[PBEsol] scheelite-type YVO4 (I41/a), Ir substituting for V, 12.5% Ir (remark: doubtful): calculated maximum bandgap in the neighbourhood of the Fermi energy = 1.121 eV [measured: undoped YVO4 (I41/amd): optical gap 3.7 eV (powder, 295 K, inflection point of the photoluminescence excitation edge)]
[HSE06] scheelite-type MoBaO4, gallium incorporated on the molybdenum sublattice, Ga doping level: 12.5%: calculated maximum bandgap in the neighbourhood of the Fermi energy = 2.814 eV, calculated energy gap between occupied and unoccupied states = 0.820 eV, total spin moment per cell = 3 Bohr magnetons, largest local magnetic moment (spin contribution) = 0.652 Bohr magnetons [measured: undoped MoBaO4 (scheelite, I41/a): optical gap 4.3 eV (powder, solid-state synthesis at 900 C, crystallite size 154 nm, UV-Vis absorption)]